DFT results

compound; symmetry; case; observed; functional; remark; result
In3PAsSb; Imm2; +0.75% biaxial strain in the (001) plane; -; PET-OMAD-S (machine-learned potential); -; volume 29 Å³/atom
SnGeSi; #8; +1.6% isotropic strain within the (100) plane; -; GGA-PBE; -; volume 27 Å³/atom
PbTa4C4Sn; P3m1; on the lattice of GeTa4C4Sn; -; LAK; -; density of states within about 0.2 eV of the Fermi level 0.165 states/eV per atom
ordered Hf0.5Zr0.5Br2Cl2; #3; -1.5% [100] uniaxial strain; -; PBE+D3(BJ); -; calculated band gap 2.9 eV
KAu3S2; #12; -2.25% isotropic strain within the (001) plane; -; GGA-PBE; -; volume 27 Å³/atom
Cd2AsI; P3m1; +3% shear strain between [0001] and [1-100]; -; revPBE+D3; -; "energy relative to the unstrained cell 0.009 meV/atom; shear stress -0.028 GPa"
MgZnO2; P4/mmm; -; MgZnO2 (alloy, P63mc): band gap 4.5 eV (film); GW (G₀W₀@PBE); -; calculated smallest direct gap 4.585 eV
ordered W0.5Mo0.5; #40; +1.2% [010] uniaxial strain; -; r²SCAN; -; "lattice constant a 5.027 Å; lattice constant b 7.232 Å; lattice constant c 7.100 Å; density 14.40 g/cm³; mean distance to the nearest neighbour 2.596 Å; shortest distance from W to its first shell of neighbours 2.532 Å"
ordered Mg0.4Zn0.6O; #160; under 8 GPa; -; SevenNet-0 (machine-learned potential); -; volume 12 Å³/atom
Cd3GaN; #221; -; -; PET-OMat-S (machine-learned potential); without LO-TO splitting; highest zone-center phonon frequency 325 cm-1
Cd6Se5Te; #156; -; -; PBE0; -; calculated band gap 1.6 eV
ordered GaSe0.5S0.5; #187; -; -; HSE06@PBE; -; calculated smallest direct gap 1.831 eV
TiTaRu4; #216; -; -; revTPSS; -; density of states within about 0.2 eV of the Fermi level 1.266 states/eV per atom
Ag3BrI2; #164; -; -; GGA-PBE; -; calculated band gap 0.8 eV
cubic perovskite LaAlO3; -; -3% [111] uniaxial strain; unstrained LaAlO3 (R-3c): band gap 5.6 eV (single crystal, optical measurement); GW (G₀W₀@PBE); -; calculated band gap 4.7 eV
ordered Sc0.75Ga0.25N; #123; -; -; r²SCAN; -; "shear modulus (Hill average) 154.2 GPa; Young's modulus (Hill average) 371.5 GPa; elastic constant C11 425.3 GPa; elastic constant C12 64.94 GPa; elastic constant C13 130.1 GPa"
ordered WSe1.5Te0.5; #44; -1.2% isotropic strain within the (010) plane; -; PET-OMat-S+D3(BJ) (machine-learned potential); -; volume 21 Å³/atom
MoCo9; #187; +1.6% isotropic strain within the (0001) plane; -; GGA-PBEsol; -; "lattice constant a 2.553 Å; lattice constant c 19.81 Å; density 9.304 g/cm³; mean distance to the nearest neighbour 2.444 Å; shortest distance from Co to its first shell of neighbours 2.429 Å; longest distance from Co to its first shell of neighbours 2.609 Å"
KCuWN2; #115; -; -; GGA-PBE; -; formation energy 0.2 eV/atom
CoNi2Cu2; #160; under 15 GPa; -; GGA-PBEsol; -; volume 10 Å³/atom
ordered Mg0.5Zn0.5Se; #156; -1.6% isotropic strain within the (0001) plane; -; GGA-PBEsol; -; "lowest optical phonon at the zone centre (negative if imaginary) 49.66 cm⁻¹; mean electronic relative permittivity 5.971"
LuYIn2O6; #44; -; -; r²SCAN; without LO-TO splitting; highest zone-center phonon frequency 655 cm-1
HfTi2Si2; #139; +2.4% isotropic strain within the (110) plane; -; GGA-PBE; -; strain normal to the (110) plane -1.774 %
MnCu2SiO5; #129; -; -; r²SCAN; -; net magnetic moment 0.3 μB/atom